FeB-type TiSi (space group Pnma), (100) surface, 9.8 Å film by PBEsol (remark: doubtful: it includes the strain energy of another functional's geometry) => E_surf 2.55 J/m^2
(110)-oriented Mo surface, 8.9 Å thin film by PBE => WF 4.60 eV; vs measured: work function = 4.95 eV ((110) face)
(010)-oriented orthorhombic ordered W0.5Mo0.5Si2 surface (space group Cmmm), 11.7 Å thin film by PBEsol (remark: doubtful: it includes the strain energy of another functional's geometry) => E_surf 2.79 J/m^2
orthorhombic ordered InAs0.75Sb0.25 (space group Amm2), substitutional silicon on the arsenic site (site 2 of 2), 16.7% Si doping by PBEsol => calculated gap between the highest occupied and lowest unoccupied levels 0.000 eV
trigonal Ru2PtAg (space group P3m1) by r2SCAN => E_form 0.06 eV/atom
cubic BaSrPrSbO6 (space group F-43m) by PBEsol => calculated density 6.298 g cm⁻³, mean nearest-neighbour distance 2.230 Å, a-axis length 8.506 Å, mean separation ⟨d⟩ between barium and its 12 closest neighbors 3.010 Å, mean separation ⟨d⟩ between strontium and its 12 closest neighbors 3.010 Å
PbGe (space group F-43m), (110) surface, 13.7 Å film by PBE => E_surf 0.49 J/m^2
trigonal VCr2Ta3C6 (space group P3) by PBE => electronic density of states near the Fermi level (within about 0.4 eV) 0.482 states/eV per atom, formation energy referenced to the P-6 phases of VTaC2 and CrTaC2 -15.14 meV atom⁻¹
Zr2VN3 (space group P-3m1) by PBEsol (remark: doubtful) => volume per atom 10.7 Å³/atom
monoclinic Si6C5Ge (space group Cm), substitutional antimony on the silicon site (site 5 of 6), 8.33% Sb doping by PBEsol => electronic density of states near the Fermi level (within about 0.4 eV) 0.176 states/eV per atom
orthorhombic ordered Hf0.5Zr0.5O2 (space group Cmmm), neutral hafnium vacancy, 24 atoms/cell by PBEsol => average outward displacement of the defect's nearest neighbors 0.342 Å, displacement d_max of the most displaced host atom 0.980 Å
HfZrV4H8 (space group I-4) by PET-OMat-S (machine-learned potential) => E_form -0.33 eV/atom
Bi2Se2Te, sheet by PBE => E_vac − E_VBM 5.95 eV
Li2AgSb (space group Cmcm), (100) surface, 8.1 Å film by PBE => mean nearest-neighbour distance 2.747 Å, distance between the top and bottom atomic planes of the slab 6.423 Å, minimum atomic pair distance r_min 2.723 Å
(11-20)-oriented trigonal In3P2As surface (space group P3m1), 8.5 Å thin film by PBE => E_vac − E_CBM 4.06 eV
SnHfPtSe6, 2D form by PBE => E_vac − E_CBM 4.91 eV
trigonal In5AlN6 (space group P3m1), neutral indium vacancy (site 1 of 5), 36 atoms/cell by PW91 => calculated gap between the highest occupied and lowest unoccupied levels 0.000 eV
monoclinic CdSbS2Br (space group C2/m) by HSE06@PBE => calculated bandgap energy 2.28 eV
NbWMo2S8 (space group Pm), sheet, 2 layers by r2SCAN => WF 6.02 eV
(11-20)-oriented rhombohedral AuAgIn surface (space group R3m), 4.7 Å thin film by LDA (remark: doubtful: the k-mesh, or the interpolation on it, may be too coarse) => electronic density of states near the Fermi level (within about 0.2 eV) 0.504 states/eV per atom
KMg2Zn2AsO3 (space group Amm2) by SevenNet-0 (machine-learned potential) (remark: doubtful: the cell and its end members may not have kept one structure) => formation energy referenced to the P-6m2 phases of KZn4AsO3 and KMg4AsO3 -33.39 meV atom⁻¹
TaAsP, film, in (100) orientation,, thickness: approx. 12 Å, indexing: ordered cell, substitution: Bi for outermost As by RPBE (remark: doubtful: the average over energy may be far from the value at the Fermi level itself, and can even change the other way) => electronic density of states near the Fermi level (within about 0.2 eV) 0.310 states/eV per atom
SnGeHf2O6, Nb substituting for Hf in a sheet, 1 in 6 by LDA => calculated largest Eg near the Fermi energy 2.188 eV, calculated gap between the highest occupied and lowest unoccupied levels 0.000 eV
orthorhombic PtNi5 (space group Cmmm) by MEAM (force field) => volume per atom 11.6 Å³/atom